{"compound": "cubic AgPtLi", "space_group": "F-43m", "method": "r2SCAN", "magnetic moment [Bohr magnetons per atom]": 0.00}
{"compound": "CuZrTe2", "space_group": "P3m1", "method": "r2SCAN", "maximum local moment m_max [μ_B]": 0.49, "volume magnetization μ0M [T]": 0.09, "absolute spin polarisation at the Fermi level [%]": 19, "lowest energy among non-FM spin configurations, referenced to FM [meV per magnetic atom]": 7.2}
{"compound": "rhombohedral NbRaO3", "space_group": "R-3m", "method": "r2SCAN", "formation energy per atom [eV/atom]": -2.95}
{"compound": "rutile-type chromium(IV) oxide", "method": "r2SCAN+U", "average volume per atom [Å³/atom]": 9.5, "measured": "volume = 9.50 Å³/atom (diffraction)"}
{"compound": "tetragonal Be2NaAs2", "space_group": "I4/mmm", "method": "PBEsol", "formation energy per atom [eV/atom]": -0.27}
{"compound": "cubic Ru3NbC", "space_group": "Pm-3m", "method": "r2SCAN", "magnetic moment [Bohr magnetons per atom]": 0.00}
{"compound": "hexagonal ZnKP", "space_group": "P63/mmc", "method": "a calculation of effective masses (r2SCAN on HSE06's structure, without spin-orbit coupling)", "mean hole effective mass mh* [m_0]": 0.46, "m*_DOS,e [m_0]": 0.19, "minimum directional electron effective mass [m_0]": 0.17, "effective electron mass mn* in the direction of largest mass [m_0]": 0.30, "splitting between the lowest and next conduction bands at the conduction band minimum [eV]": 0.79, "m*_DOS,h [m_0]": 1.30}
{"compound": "orthorhombic BiBrF2", "space_group": "Pmmn", "method": "vdW-DF-cx", "calculated bandgap [eV]": 2.78}